First-principles data

According to r2SCAN meta-GGA, NaYF4 (sodium yttrium tetrafluoride) [P1] has a ΔEf of -4.01 eV per atom. Experimentally, NaYF4 (alloy, P-6) has a formation enthalpy of -2311 kJ/mol (298 K, oxide melt solution calorimetry).
According to r2SCAN meta-GGA, Mo1 Re2 S4 [P-1] has a ΔEf of -0.75 eV per atom.
At the r2SCAN meta-GGA level, Hf1 I5 Na1 [C2/m] shows a ΔEf of -1.14 eV per atom.
At the r²SCAN+rVV10 level, K2 O6 Sr5 [R-3m] shows a ΔEf of -2.57 eV per atom.
At the r2SCAN meta-GGA level, B1 Li1 O4 Si1 [C2221] shows a ΔEf of -2.72 eV per atom.
At the r2SCAN meta-GGA level, HfNiSi3 [Cmmm] shows a ΔEf of -0.54 eV per atom.
According to DFT (PBE), Bi2 Br2 W1 [I4/mmm] has a ΔEf of 0.00 eV per atom.
According to DFT (PBE), Al3 Ru1 Sm2 [R-3m] has a ΔEf of -0.51 eV per atom.
At the r2SCAN meta-GGA level, Al1 Li1 Si1 [P63mc] shows a ΔEf of -0.22 eV per atom.
According to DFT (PBE), RbNbF6 (rubidium hexafluoroniobate(V)) [Cmcm] has a ΔEf of -3.17 eV per atom.
At the r2SCAN meta-GGA level, B3 Ir2 Mn1 [P-62m] shows a ΔEf of -0.19 eV per atom.
According to HSE06 hybrid DFT, Co1 F6 Mn1 [R-3] has a ΔEf of -2.55 eV per atom.
According to HSE06 hybrid DFT, KHB2O4 [P1] has a ΔEf of -2.16 eV per atom.
According to r²SCAN+U, F8 K1 Li1 U1 [I-4] has a ΔEf of -3.33 eV per atom.
At the r²SCAN+rVV10 level, SiAs2 [P-42m] shows a ΔEf of 0.03 eV per atom. In experiments on SiAs2 (Pbam), the formation enthalpy is -11.1 kJ/mol (298 K, direct synthesis drop calorimetry).
At the r²SCAN+rVV10 level, O3 Sn1 V1 [P4mm] shows a ΔEf of -2.14 eV per atom.